DFT results

SCAN+rVV10 predicts that VNbWC$_{3}$ [I4mm] (uniaxial strain ε = +1% along [100]) has a DOS near E$_{F}$ (about ±0.2 eV) of 0.454 states/eV per atom. DFT (PBEsol) predicts that Ti$_{4}$WC$_{4}$ [I4/m] has a K$_{0}$ of 242 GPa. DFT (PBEsol) predicts that bismuth tetroxide [C2/c] (remark: without LO-TO splitting) has a maximum zone-center phonon frequency (no LO-TO splitting) of 633 cm-1. r2SCAN meta-GGA gives Sc$_{2}$MgO$_{4}$ [R3m] a m$_{e}$* of 0.81 m0. r2SCAN-L gives MgCdSnS$_{3}$ [P3m1] a hole effective mass (harmonic mean over directions) of 0.593 m0. HSE06 hybrid DFT gives RuPt$_{5}$ [C2/m] a volume of 14.8 Å³ per atom. DFT (PBEsol) predicts that Ba$_{4}$Mg$_{2}$BiAsSb$_{2}$ [Pm] has a hole effective mass (harmonic mean over directions) of 0.610 m0. MACE-MPA-0+D3(BJ) (machine-learned potential) gives LiAgIn$_{2}$Se$_{4}$ [I$\bar{4}$] an arithmetic mean of the Voigt and Reuss shear moduli of 12.55 GPa, a VRH Young's modulus of 34.21 GPa, a stiffness matrix element C11 of 51.26 GPa, a stiffness matrix element C12 of 35.87 GPa, a stiffness matrix element C13 of 38.11 GPa and a stiffness matrix element C33 of 49.25 GPa. HSE06+BSE gives RbYS2 [P63/mmc] a ground-state direct-exciton binding energy of 0.589 eV, an energy of the lowest optically active exciton of 3.525 eV and a BSE refractive index at 589 nm of 2.384. SevenNet-0 (machine-learned potential) predicts that Ti$_{2}$NiB$_{2}$ [Cmmm] (remark: without LO-TO splitting) has a maximum zone-center phonon frequency (no LO-TO splitting) of 767 cm-1. r2SCAN meta-GGA predicts that B2NP [Pmc21] (+3.6% biaxial strain in the (001) plane) has a maximum first-shell bond length around phosphorus of 2.022 Å and a strain perpendicular to the (001) plane of -0.430 %. r2SCAN meta-GGA gives MgCd$_{5}$Te$_{6}$ [C222] (strained +3% in shear between [010] and [001]) (remark: without LO-TO splitting) a maximum zone-center phonon frequency (no LO-TO splitting) of 248 cm-1. r2SCAN+rVV10 gives Ru$_{2}$AgCu$_{3}$ [Amm2] (P = 6 GPa) a volume of 12.8 Å³ per atom. DFT (PBEsol) predicts that A-lanthana has a softest optical mode frequency at q = 0 (negative if unstable) of 103.6 cm-1, an average κ$_{L}$ at 300 K of 3.862 W/mK, a lattice thermal conductivity perpendicular to the c axis at 300 K of 3.961 W/mK, a c-axis lattice thermal conductivity at 300 K of 3.664 W/mK and a directionally averaged lattice thermal conductivity at 300 K without isotope scattering of 3.863 W/mK. HSE06 hybrid DFT gives CdSbP [C2] a calculated electronic band gap of 0.75 eV. DFT (PBEsol) gives ordered Ga$_{0.2}$Al$_{0.8}$N [I$\bar{4}$] a volume of 10.7 Å³ per atom. PET-OMat-S (machine-learned potential) gives Sc$_{2}$AlN$_{3}$ [P$\bar{3}$m1] (+2.4% equibiaxial strain in (0001)) an average κ$_{L}$ at 300 K of 10.74 W/mK, a lattice thermal conductivity perpendicular to the c axis at 300 K of 10.07 W/mK, a c-axis lattice thermal conductivity at 300 K of 12.08 W/mK and a directionally averaged lattice thermal conductivity at 300 K without isotope scattering of 10.74 W/mK. PET-OMat-S (machine-learned potential) gives zinc-blende AlAs [F-43m] an average κ$_{L}$ at 300 K of 75.24 W/mK and a directionally averaged lattice thermal conductivity at 300 K without isotope scattering of 75.24 W/mK. Experimentally, it has a thermal conductivity of 84 W/(m K) (sphalerite, 300 K). r2SCAN+D3(BJ) gives ordered YOBr$_{0.5}$I$_{0.5}$ [P4mm] (strained +2.25% in shear between [110] and [001]) an elastic strain energy of 0.478 meV per atom and a shearing stress of 0.311 GPa. HSE06 hybrid DFT gives Ga$_{2}$TaAsO$_{8}$ [Cmmm] (-1.2% equibiaxial strain in (010)) a calculated E$_{g}$^dir of 3.270 eV, an elastic strain energy of 6.110 meV per atom and a mean in-plane stress σ$_{∥}$ (positive = tensile) of -8.208 GPa. DFT-LDA predicts that K2CaCdSb2 [P-4m2] has a volume of 31.9 Å³ per atom. HSE06 hybrid DFT gives InMnO3 [P63/mmc] (at 3 GPa) a largest on-site spin moment of 3.473 μB. When InMnO3 (hexagonal manganite, P63cm) at ambient pressure is measured, the ordered moment is 3.25 μB (for Mn, 1.5 K, neutron powder diffraction). DFT (PBEsol) predicts that Ni$_{2}$SnSb [P$\bar{6}$m2] (+1.2% equibiaxial strain in (0001)) has a calculated electronic band gap of 0.00 eV. DFT-LDA gives BaIrGeO6 [P312] (remark: not the ground state; doubtful) a volume of 13.9 Å³ per atom. HSE06 hybrid DFT gives ScNiC$_{2}$ [Amm2] a softest optical mode frequency at q = 0 (negative if unstable) of 218.8 cm-1. DFT (PBEsol) gives Ta4Al [I4/m] a resistivity ρ at 300 K of 64.2 uOhm cm. DFT (PBEsol) predicts that GeSn4C [Cm] has a Debye temperature Θ$_{D}$ from the average sound velocity of 251.3 K. HSE06 hybrid DFT predicts that Ca$_{6}$ZrSe$_{8}$ [Fm$\bar{3}$m] (-2.25% (001) biaxial strain, out-of-plane dimension fixed) has a softest optical mode frequency at q = 0 (negative if unstable) of 73.80 cm-1. rSCAN predicts that ScAu$_{3}$Al$_{2}$ [P4/mmm] has a DOS near E$_{F}$ (about ±0.2 eV) of 0.349 states/eV per atom. DFT (PBEsol) predicts that Sc2Ni2Si [Immm] has a K$_{0}$ of 132 GPa. WC predicts that TaZnGa$_{2}$ [P4/mmm] has a DOS near E$_{F}$ (about ±0.2 eV) of 0.492 states/eV per atom and a Fermi-surface average of v$_{F}$ of 6.342 10⁵ m/s. SG4 gives ordered Hg$_{0.5}$Cd$_{0.5}$Se$_{0.75}$Te$_{0.25}$ [Pm] a softest optical mode frequency at q = 0 (negative if unstable) of 20.42 cm-1.